DFT results

Within GGA-PBE, NaInO2 (space group R-3m) (+0.8% biaxial strain in the (0001) plane) (remark: without LO-TO splitting) is found to have a top zone-centre optical mode of 454 cm^-1. AuScSe2 (space group P3m1) (+1.2% biaxial strain in the (11-20) plane) was studied in PET-OMAD-S (machine-learned potential) (remark: without LO-TO splitting), where its top zone-centre optical mode equals 289 cm^-1. In2GeSiO7 (space group Cm) was studied in SevenNet-0 (machine-learned potential) (remark: without LO-TO splitting), where its top zone-centre optical mode equals 1033 cm^-1. Pb₂ZrNbO₆ (space group R3m, no. 160) was studied in SevenNet-l3i5 (machine-learned potential) (remark: without LO-TO splitting), where its top zone-centre optical mode equals 699 cm^-1. MgZnIn4O8 (space group F-43m) was studied in SevenNet-l3i5 (machine-learned potential) (remark: without LO-TO splitting), where its top zone-centre optical mode equals 559 cm^-1. Within PBE+D3(BJ), InGaS2 (space group R3m) (remark: without LO-TO splitting) is found to have a top zone-centre optical mode of 329 cm^-1. Experimentally, unstrained Ge (diamond, Fd-3m) has a highest zone-centre phonon of 300.7 cm⁻¹ (single crystal, 298 K, Raman scattering). Within GGA-PBE, ST12 germanium (ε = +2.4% along [110], all other strain components zero) (remark: without LO-TO splitting) is found to have a top zone-centre optical mode of 262 cm^-1. ordered NiGe₀.₂₅Si₀.₇₅ (space group Pm, no. 6) was studied in PET-OMat-S (machine-learned potential) (remark: without LO-TO splitting), where its top zone-centre optical mode equals 391 cm^-1. Within GGA-PBE, Ti₃InN₄ (space group Pm-3m, no. 221) (remark: without LO-TO splitting) is found to have a top zone-centre optical mode of 609 cm^-1. Al₂NP (space group R3m, no. 160) (-1.2% (0001) biaxial strain) was studied in GGA-PBEsol (remark: without LO-TO splitting), where its top zone-centre optical mode equals 642 cm^-1. tetragonal molybdenum digermanide was studied in SevenNet-l3i5 (machine-learned potential) (remark: without LO-TO splitting), where its top zone-centre optical mode equals 263 cm^-1. Within GGA-PBE, PAsO4 (space group Cmcm) (remark: without LO-TO splitting) is found to have a top zone-centre optical mode of 1084 cm^-1. GeMoCS (space group P-6m2) was studied in MACE-MPA-0 (machine-learned potential) (remark: without LO-TO splitting), where its top zone-centre optical mode equals 423 cm^-1. Within GGA-PBE, CaPbS₂ (space group P4/mmm, no. 123) (with the lattice vectors of CaPbSe₂) (remark: without LO-TO splitting) is found to have a top zone-centre optical mode of 148 cm^-1. Within GGA-PBE, HgMgS2 (space group P3m1) (remark: without LO-TO splitting) is found to have a top zone-centre optical mode of 311 cm^-1. A freestanding sheet of MoSSe (-3% in-plane biaxial strain) was studied in Stillinger-Weber (force field) (remark: without LO-TO splitting), where its top zone-centre optical mode equals 479 cm^-1. Within GFN1-xTB (tight binding), ordered Ge₀.₇₅Si₀.₂₅ (space group P6₃mc, no. 186) (remark: without LO-TO splitting) is found to have a top zone-centre optical mode of 323 cm^-1. Sn₃ZnS₂Se₂ (space group I4/mmm, no. 139) was studied in PET-MAD-S 1.6 (machine-learned potential) (remark: without LO-TO splitting), where its top zone-centre optical mode equals 157 cm^-1. Within LDA, Co₃LaB (space group Pm-3m, no. 221) (remark: without LO-TO splitting) is found to have a top zone-centre optical mode of 608 cm^-1. Measurements on MgS (Fm-3m) find a highest zone-centre phonon of 240 cm⁻¹ (infrared spectroscopy). Within GGA-PBEsol, rock-salt magnesium sulfide (remark: without LO-TO splitting) is found to have a top zone-centre optical mode of 245 cm^-1. ordered W₀.₃₇₅Mo₀.₆₂₅ (space group P2/m, no. 10) was studied in EAM (force field) (remark: without LO-TO splitting), where its top zone-centre optical mode equals 275 cm^-1. WAg (space group Pm-3m, no. 221) (at 8 GPa) was studied in rev-vdW-DF2 (remark: without LO-TO splitting), where its top zone-centre optical mode equals 173 cm^-1. Sn₂Ge₅Si₅ (space group P1, no. 1) was studied in GFN1-xTB (tight binding) (remark: without LO-TO splitting), where its top zone-centre optical mode equals 429 cm^-1. Within SevenNet-0+D3(BJ) (machine-learned potential), SnZnO2 (space group P4mm) (remark: without LO-TO splitting) is found to have a top zone-centre optical mode of 582 cm^-1.